First-principles data

rutile WO2 (P42/mnm) by rMS-RPBEl => average volume per atom 11.2 Å^3/atom; vs measured: WO2 (P21/c): volume 11.09 Å³/atom (diffraction)
Au3Li7 (C2/m), on the lattice of Au3Ag7 by HISS => DOS near EF (about ±0.2 eV) 0.322 states/eV per atom
O₄PtSn (Cmmm, #65), -1.5% (100) biaxial strain by SevenNet-l3i5 (machine-learned potential) => average volume per atom 11.7 Å^3/atom
CdFe₂Si (P4/mmm, #123) by MACE-MPA-0 (machine-learned potential) => lowest zone-centre optic mode frequency (negative when imaginary) 98.23 cm^-1
HfZr2S6 (C2/m) by rev-vdW-DF2 => formation energy per atom -1.72 eV/atom
Mn5Pt (Cmmm) by MACE-MPA-0 (machine-learned potential) => shear modulus (VRH average) 76.56 GPa, Hill Young's modulus EH 181.9 GPa, maximum zone-centre phonon frequency ω_max of the modelled cell 193.7 cm^-1, isotropic Poisson ratio (VRH) 0.188, longitudinal wave velocity of the polycrystalline aggregate 4.387 km/s, transverse wave speed cT in a polycrystalline solid 2.719 km/s
PbS₃TeZn₃ (R3m, #160) by PBEsol+D3 (remark: doubtful: it includes the strain energy of another functional's geometry) => formation energy per atom -0.55 eV/atom
RuSiZr (P6̄2m, #189) by DFT-PBEsol => average volume per atom 15.6 Å^3/atom; vs measured: volume 15.78 Å³/atom (diffraction)
VNi (Amm2) by DFT-r2SCAN => DOS near EF (about ±0.2 eV) 1.363 states/eV per atom, energy per atom referenced to the CsCl-type structure -43.54 meV atom⁻¹
CrMnV₂ (P4/mmm, #123) by RPA@r²SCAN => formation energy per atom -0.21 eV/atom
Mo₂N (I4₁/amd, #141), +1.2% [110]/[001] shear strain by DFT-r2SCAN => DOS near EF (about ±0.2 eV) 0.666 states/eV per atom, strain energy Es 0.261 meV atom⁻¹, tangential stress 0.633 GPa
InAl5SbAs5 (P3m1), at 1 GPa by DFT-PBEsol => average volume per atom 24.4 Å^3/atom
Ag₃F₇Zn₂ (I4/mmm, #139), under an applied pressure of 16 GPa by DFT-r2SCAN => calculated energy gap 1.65 eV
C₃Mg₂ (Pnnm, #58) by DFT-HSE06 => calculated Eg^dir 3.547 eV, hole effective mass (harmonic mean over directions) 1.173 m_e
Cd₄HgS₅ (R3̄m, #166) by DFT-r2SCAN => ρ 6.554 g/cm^3, average nearest-neighbour interatomic distance 2.733 Å, a 3.873 Å, length of lattice vector c 47.43 Å, average distance from the Cd site to its 6 nearest neighbors 2.731 Å; vs measured: Cd4HgS5 (phase not stated): density 5.492 g/cm³ (orthorhombic, calculated from X-ray cell)
Mg₃ScTe₄ (Cmmm, #65) by OFR2 => DOS near EF (about ±0.2 eV) 0.532 states/eV per atom
CsCl-type CaHg (Pm3̄m, #221) by DFT-r2SCAN => DOS near EF (about ±0.2 eV) 0.524 states/eV per atom, average vF 8.715 10⁵ m/s, shear modulus (VRH average) 23.60 GPa, Hill Young's modulus EH 59.63 GPa, elastic constant C11 63.40 GPa, elastic constant C12 31.20 GPa
GaAl2PAs2 (Imm2), -3% biaxial strain in the (100) plane by DFT-PBEsol (remark: without LO-TO splitting) => top zone-centre optical mode 454 cm^-1
Co₂Fe₂Ga₂NiRh (P4̄m2, #115) by DFT-PBEsol => transverse wave speed cT in a polycrystalline solid 2.326 km/s, elastic Debye temperature θD 343.4 K
L12-ordered Fe₃Pt by r²SCAN+rVV10 => average vF 3.055 10⁵ m/s, degree of spin polarisation around EF -79.62 %, largest atomic spin magnetic moment 3.052 μB; vs measured: ordered moment 2.7 μB (Cu3Au type, for Fe, 4.2 K, atomically ordered)
YCd2Al2 (I4/mmm) by GAM => formation energy per atom 0.20 eV/atom
Fe₃GeMn₂ (P6₃/mmc, #194) by DFT-r2SCAN => DOS near EF (about ±0.4 eV) 0.697 states/eV per atom, degree of spin polarisation around EF -35.44 %, shear modulus (VRH average) 76.41 GPa, Hill Young's modulus EH 189.0 GPa, elastic constant C11 221.5 GPa, elastic constant C12 71.36 GPa
CoInS₇Y₃ (P6₃, #173) by DFT-r2SCAN => net spin moment 0.17 μB per atom
D03 Fe₃Ge, +2% (110) biaxial strain by DFT-PBEsol => average volume per atom 11.5 Å^3/atom; vs measured: unstrained Fe3Ge (P63/mmc): volume 12.21 Å³/atom (diffraction)